When InAl3Te4 (P63mc) is calculated with MACE-MPA-0+D3(BJ) (machine-learned potential) (remark: without LO-TO splitting), the top optical phonon is 374 cm⁻¹.
When NaScAg₂Cl₆ (R3, rhombohedral) is calculated with SevenNet-l3i5 (machine-learned potential) (remark: without LO-TO splitting), the top optical phonon is 266 cm⁻¹.
When Ca₂Zn₄S₅Te (P3, trigonal) is calculated with PET-OMAD-S (machine-learned potential) (remark: without LO-TO splitting), the top optical phonon is 344 cm⁻¹.
When Zr₂Cu₃AgSn₄ (C222, orthorhombic) is calculated with PET-OMAD-S (machine-learned potential) (remark: without LO-TO splitting), the top optical phonon is 234 cm⁻¹.
When Au₄CuSn₄ (I4̄2m, tetragonal) is calculated with MACE-MPA-0 (machine-learned potential) (remark: without LO-TO splitting), the top optical phonon is 178 cm⁻¹.
We ran PET-MAD-S 1.6 (machine-learned potential) on Mg₂ZrAu₂Ga₂ (R3̄m, rhombohedral) (remark: without LO-TO splitting) and found that its top optical phonon is 284 cm⁻¹.
When Zr₄Ni₅Au₃Sn₄ (P4̄3m, cubic) is calculated with PET-OMat-S (machine-learned potential) (remark: without LO-TO splitting), the top optical phonon is 196 cm⁻¹.
When BePb₅S₄Te₂ (P3m1, trigonal) is calculated with PET-MAD-S 1.6 (machine-learned potential) (remark: without LO-TO splitting), the top optical phonon is 399 cm⁻¹.
We ran PET-MAD-S 1.6 (machine-learned potential) on HfAgZn6 (P4/mmm) (remark: without LO-TO splitting) and found that its top optical phonon is 192 cm⁻¹.
When NaCaP (F4̄3m, cubic) is calculated with PBEsol+D3 (remark: without LO-TO splitting), the top optical phonon is 240 cm⁻¹.
When Hf₂CrIr (P4/mmm, tetragonal) is calculated with SevenNet-0 (machine-learned potential) (remark: without LO-TO splitting), the top optical phonon is 208 cm⁻¹.
We ran MACE-MPA-0 (machine-learned potential) on Pd₅Si₂ (C2/c, monoclinic) (remark: without LO-TO splitting) and found that its top optical phonon is 361 cm⁻¹.
When SrAg2GeS4 (Pmn21) is calculated with PET-OMat-S+D3(BJ) (machine-learned potential) (remark: doubtful: it relaxed to a cell whose proportions differ from the given one's by over 8%; without LO-TO splitting), the top optical phonon is 402 cm⁻¹.
We ran HSE on LuIrAl (P6̄2m, hexagonal) ((0001) biaxial strain, ε = -3.6%) (remark: without LO-TO splitting) and found that its top optical phonon is 380 cm⁻¹.
When CO₂ (P4₂/mnm, tetragonal) is calculated with PBEsol+D3(BJ) (remark: without LO-TO splitting), the top optical phonon is 2366 cm⁻¹. As measured, CO2 (alpha-CO2 (cubic), Pa-3) has a highest zone-centre phonon of 2344 cm⁻¹ (film, 65 K, infrared transmission spectroscopy).
When SbAlAs₂ (P3m1, trigonal) is calculated with LDA (remark: without LO-TO splitting), the top optical phonon is 384 cm⁻¹.